compound	space group	case	functional	volume [Å^3/atom]	expt.
LaTaO4	Cmc21	+1% biaxial strain in the (001) plane	PBE	14.0	unstrained LaTaO4 (Cmc21): volume = 13.61 Å³/atom (diffraction)
cuprite copper(I) oxide	-	+0.75% (001) biaxial strain	rigid-ion Morse (force field)	13.0	unstrained Cu2O (Pn-3m): volume = 12.96 Å³/atom (diffraction)
Ga4As3F3	C2	-	PBE	19.7	-
Sc5AlN6	C2/m	-	r2SCAN	10.9	-
TaAsBr	P-6m2	-	LDA	20.0	-
TaNb2N3	P-6m2	-	MACE-MPA-0 (machine-learned potential)	10.9	-
Hg2STe	P3m1	-	PBE	32.2	-
calcium titanium oxide (CaTiO3)	Amm2	-	PBEsol	11.5	CaTiO3 (Pnma): volume = 11.17 Å³/atom (diffraction)